DFT results

Si2CGe [R3m, No. 160] / DFT (PBE) / volume per atom: 15.3 Å³/atom
B4P3N [Pm-3m, No. 221] / DFT (r2SCAN) (remark: doubtful: it includes the strain energy of another functional's geometry) / alloy formation enthalpy from the Fm-3m parent compounds BP and BN: 291.8 meV per atom
(110)-oriented ordered Sc0.6In0.4N surface [I4/mmm, No. 139], 6.9 Å slab / DFT (PBE) / E_vac − E_CBM: 3.45 eV
(110)-oriented rock-salt SrS surface [Fm-3m, No. 225], 12.7 Å slab / SevenNet-0 (machine-learned potential) / surface formation energy: 0.77 J m⁻²
MnNiP [P-62m, No. 189] / DFT (LDA) / density of states within about 0.4 eV of the Fermi energy: 0.777 states/eV per atom / electron spin polarization in an energy window around EF: -31.82 % / largest on-site spin moment: 1.975 μ_B
Pb3ZrTi2O9 [Pm] / DFT (PBEsol) / unit-cell edge length a: 5.789 angstrom / b: 3.961 angstrom / cell length c: 8.931 angstrom
GaAsP2Se6 [R3, No. 146] / rVV10 / unit-cell edge length a: 6.741 angstrom / cell length c: 19.94 angstrom / calculated density: 4.318 g cm⁻³ / mean nearest-neighbour distance: 2.389 angstrom / average interlayer distance d: 6.648 angstrom
ScRh3B [R-3m], Al substituting for B, 1 in 7 / DFT (PBEsol) / ΔE_sub: 3.23 eV
NaLiMgMn3O8 [R3m, No. 160] / DFT (PBE) (remark: doubtful) / direction-averaged hole mass mh (harmonic mean): 8.341 m₀
Li2AuNiO4 [I-4m2, No. 119] / MACE-MPA-0 (machine-learned potential) / G_VRH: 61.25 GPa / isotropic Young's modulus in the Voigt–Reuss–Hill (VRH) scheme: 155.8 GPa / stiffness matrix element C11: 214.5 GPa / stiffness matrix element C12: 94.21 GPa / stiffness matrix element C13: 74.09 GPa / stiffness matrix element C33: 140.3 GPa
HfTaSe3Te [Pm], neutral Se vacancy (site 5 of 6), 24-atom cell, from the pure elements / DFT (r2SCAN) (remark: doubtful: it includes the strain energy of another functional's geometry) / E_f: 2.93 eV
C15 ZrV2 [Fd-3m], Mo substituting for Zr, 1 in 8 / PET-MAD-S 1.6 (machine-learned potential) / ΔE_sub: -0.12 eV
jadeite (NaAlSi2O6) / MACE-MPA-0 (machine-learned potential) / volume per atom: 10.5 Å³/atom [experiment: volume = 10.05 Å³/atom (268 K, diffraction)]
(110)-oriented cubic CsI surface, 16.5 Å slab / DFT (r2SCAN) (remark: doubtful: it includes the strain energy of another functional's geometry) / surface formation energy: 0.14 J m⁻²
(10-10)-oriented Cd3In surface [R-3m, No. 166], 5.8 Å slab / DFT (PBE) / surface formation energy: 0.35 J m⁻²
(110)-oriented CsKSnCl6 surface [F-43m, No. 216], 7.4 Å slab / HSE06@PBE / E_vac − E_CBM: 4.13 eV
δ′-NbN / AM05 / density of states within about 0.2 eV of the Fermi energy: 0.204 states/eV per atom / average vF: 4.755 10⁵ m/s
VTaO4 [Cmmm], (010) surface, 10.1 Å film / PET-OMat-S (machine-learned potential) / surface formation energy: 0.58 J m⁻²
(110)-oriented RbCl surface [Pm-3m, No. 221], 16.5 Å slab / HSE06@PBE / IP: 6.49 eV
ordered Ba1.5Sr0.5Bi [Immm, No. 71] / DFT (PBE) / E_f: -0.80 eV per atom
NbSSe [R3m, No. 160], 2D slab, 1L / PBE+D3(BJ) / mean nearest-neighbour distance: 2.512 angstrom / z_max − z_min of the atomic positions: 3.243 angstrom / unit-cell edge length a: 3.374 angstrom
HfZrTiN3 [P3m1], Ta substituting for Zr, 1 in 4 / DFT (PBEsol) / ΔE_sub: 1.60 eV
ordered Mg2AsBr0.25Cl0.75 [R-3m, No. 166] / PBE+D3 (remark: doubtful: the cell and its end members may not have kept one structure) / alloy formation enthalpy from the R-3m parent compounds Mg2AsBr and Mg2AsCl: 2.694 meV per atom
ordered In0.5Al0.5P [P-4m2, No. 115], Ga_Al defect, 1 out of 8 / PW91 (remark: doubtful: it includes the strain energy of another functional's geometry) / ΔE_sub: 0.57 eV
Hf4Ti2C3N3 [C2/m, No. 12], B_C defect (next to 2 Hf and 4 Ti), dopant: B, 16.7% / DFT (PBE) / density of states within about 0.4 eV of the Fermi energy: 0.250 states/eV per atom
RuNiSi2 [P2_1, No. 4] / SevenNet-l3i5 (machine-learned potential) / G_VRH: 62.30 GPa / isotropic Young's modulus in the Voigt–Reuss–Hill (VRH) scheme: 170.4 GPa / VRH Poisson's ratio: 0.367 / longitudinal wave speed cL in a polycrystal: 6.402 km/s / speed of sound (shear waves, polycrystal): 2.930 km/s / θD^el: 425.3 K
Sc2InN3 [C2/m], (100) surface, 13.6 Å film / DFT (PBEsol) / IP: 4.13 eV
NbRu2Al [P4/mmm], (110) surface, 11.0 Å film / DFT (PBE) / surface formation energy: 2.17 J m⁻²
(11-20)-oriented LaY surface [P-6m2, No. 187], 10.7 Å slab / vdW-DF-C09 / electron work function: 2.20 eV
(110)-oriented ordered NiGe0.5Si0.5 surface [Pmm2, No. 25], 9.0 Å slab / DFT (PBEsol) / surface formation energy: 0.98 J m⁻²
(001)-oriented Ti3Nb2N5 surface [Immm, No. 71], 15.2 Å slab / DFT (PBEsol) / electron work function: 3.53 eV
KNa2Cl3 [Immm], (010) surface, 11.8 Å film / DFT (PBEsol) / calculated band gap: 4.94 eV